DFT results

With HSE06@PBE, we obtain for Cd2SiO4 in I4/mmm (on the lattice of Ca2SiO4) a computed band gap E_g of 2.22 eV.

Calculations on InBiGaAlSb4 in Aem2 (-2% biaxial strain in the (100) plane) with r²SCAN yield an atomic volume of 33.6 Å³/atom.

With PBE+D3(BJ), we obtain for 1T-HfS2 in P-3m1 (+1.5% biaxial strain in the (0001) plane) a static ε_r of 30.4. As measured, unstrained HfS2 (P-3m1) has a static permittivity of 23.1 (in the basal plane, infrared reflectivity).

Calculations on Pt2CoNiAl4 in P4/mmm, No. 123 with PET-OMat-S (machine-learned potential) yield a bulk modulus B_0 of 172 GPa.

With DFT-LDA, we obtain for InScN2 in P3m1, No. 156 a static ε_r of 12.7.

With PW91, we obtain for Sc4InN5 in R-3m, No. 166 (-1.6% biaxial strain in the (0001) plane) a computed direct gap E_g,dir of 1.289 eV.

With DFT-LDA, we obtain for ZrVS4 in P-6m2, No. 187 (-1% biaxial strain in the (0001) plane) a D(E) averaged from about 0.2 eV below to about 0.2 eV above E_F of 0.480 states/eV per atom, a spin polarization P close to the Fermi level of -35.94 % and a maximum spin magnetic moment on a single atom of 0.457 μ_B.

Calculations on LiCu3 in I4/mmm, No. 139 with GGA-PBE yield a unit-cell edge length a of 3.649 angstrom, a c-axis length of 7.346 angstrom, a mass density of 6.708 g/cm³, an average nearest-neighbor distance ⟨d_NN⟩ of 2.580 angstrom, a minimum first-shell coordination distance d_min of Cu of 2.580 angstrom and a first-shell Cu bond distance (max.) of 2.589 angstrom.

With PET-OMAD-S (machine-learned potential), we obtain for luzonite Ga3AlAs4 in P-43m (at 6 GPa) an atomic volume of 21.1 Å³/atom.

With GGA-PBEsol, we obtain for NaCl-type InP (remark: without LO-TO splitting) a highest phonon wavenumber at q = 0 (without LO–TO splitting) of 174 1/cm. Experiment gives InP (zinc blende (B3), F-43m) a highest zone-centre phonon of 306.9 cm⁻¹ (confocal micro-Raman).

Calculations on CuSnO2 in P4mm, No. 99 (-1.5% biaxial strain in the (001) plane) with DFT-LDA yield an atomic volume of 14.7 Å³/atom.

Calculations on NbN in Fm-3m, No. 225 with GGA-PBEsol yield a D(E) averaged from about 0.2 eV below to about 0.2 eV above E_F of 0.431 states/eV per atom and an average Fermi velocity of 9.019 10⁵ m/s.